Simulation summary

crystal, symmetry, case, experiment, theory, remark, result
Y₄RuCu₃, #123, -, -, PET-OMat-S (machine-learned potential), without LO-TO splitting, top optical phonon 196 cm⁻¹
ordered Sn₀.₅Ge₀.₂Si₀.₃, #160, pressure: 1 GPa, -, PBEsol, without LO-TO splitting, top optical phonon 363 cm⁻¹
ScAsSe₃, #11, -, -, PBEsol, doubtful, static permittivity 54.2
SrAl₂O₄, #5, -, SrAl2O4 (P21): optical gap 6.5 eV (onset of fundamental absorption in VUV spectra), rev-vdW-DF2, -, calculated band gap 4.18 eV
LaAuO, #129, -, -, LDA, without LO-TO splitting, top optical phonon 460 cm⁻¹
RuIrNiAl₃, #99, -, -, SevenNet-l3i5 (machine-learned potential), -, bulk modulus 199 GPa
Ag2ZnSnS4, Pc, +1.5% biaxial strain in the (001) plane, -, PET-MAD-S 1.6 (machine-learned potential), -, volume 23.4 Å³ per atom
Zn₃In₃AsP₂Te₃, #8, -, -, PBEsol, -, mean electron mass 0.04 electron masses
MgZr₃, #139, biaxially strained by -0.75% in the (001) plane, -, r²SCAN+D3(BJ), "doubtful: the average over energy may be far from the value at the Fermi level itself, and can even change the other way", density of states within about 0.2 eV of the Fermi level 0.746 states/eV per atom
GdGa3O6, R3, +1.2% uniaxial strain along [0001], -, PBEsol, -, volume 10.8 Å³ per atom
V₆Mo, #148, +3% biaxial (0001) strain at constant perpendicular cell length, -, r²SCAN, -, calculated band gap 0.00 eV
Hf₂ZrGa₃Al₆, #69, -, -, LDA, doubtful: it includes the strain energy of another functional's geometry, energy of mixing from HfGaAl2 and ZrGaAl2 in the I4/mmm structure 0.205 meV/atom
CdGeTeO6, P312, -, -, SevenNet-l3i5+D3(BJ) (machine-learned potential), -, shear modulus (Hill average) 50.65 GPa; Young's modulus (Hill average) 133.0 GPa; elastic constant C11 256.2 GPa; elastic constant C12 124.1 GPa; elastic constant C13 65.50 GPa; elastic constant C33 132.8 GPa
2H-ScCuO2, P63/mmc, +2% uniaxial strain along [0001], -, r²SCAN, -, lowest optical phonon at the zone centre (negative if imaginary) 60.79 cm⁻¹; mean electronic relative permittivity 5.498; long-wavelength refractive index (mean over directions) 2.345; birefringence (extraordinary less ordinary index) -0.175
MgZn₂O₃, #119, biaxially strained by -2.25% in the (110) plane, -, PBEsol+D3, -, "energy relative to the unstrained cell 3.026 meV/atom; mean in-plane stress, positive in tension -1.843 GPa"
ordered In₀.₂₅Ga₀.₇₅Sb₀.₇₅As₀.₂₅, #8, -, -, HSE06, doubtful: it includes the strain energy of another functional's geometry, energy of formation -0.25 eV per atom